PET-MAD-S 1.6 (machine-learned potential) run on ordered Ga0.75Al0.25As (R3m, No. 160), uniaxially strained by -1% along [1-100] finished: V/N = 22.7 A^3/atom
revPBE run on Mn6Mg2CN (P4/mmm, No. 123) finished: total magnetic moment per atom = 1.23 Bohr magnetons per atom
HSE06@PBE run on Na3TaNb2O9 (Cmmm, No. 65) finished: calculated bandgap = 3.69 eV
PBE+D3(BJ) run on zinc-blende beryllium sulfide finished: orientationally averaged effective hole mass (harmonic average) = 0.459 m₀
r²SCAN+rVV10 run on Zr2MoRu3Si3 (Amm2) finished: density of electronic states g(E) within roughly 0.2 eV on either side of the Fermi level = 0.547 states/eV per atom
DFT (PBEsol) run on Sc3Zn2CdGa3O12 (Cm, No. 8), uniaxially strained by -2% along [010] finished: V/N = 11.5 A^3/atom
SevenNet-0 (machine-learned potential) run on C14 Laves phase NbCo2 finished: V/N = 12.8 A^3/atom [experiment: NbCo2 (Fd-3m): volume = 12.95 Å³/atom (diffraction)]
MACE-MPA-0 (machine-learned potential) run on ordered Hf0.5Zr0.5GeO4 (I-4, No. 82) finished: single-crystal elastic constant C44 = 72.73 GPa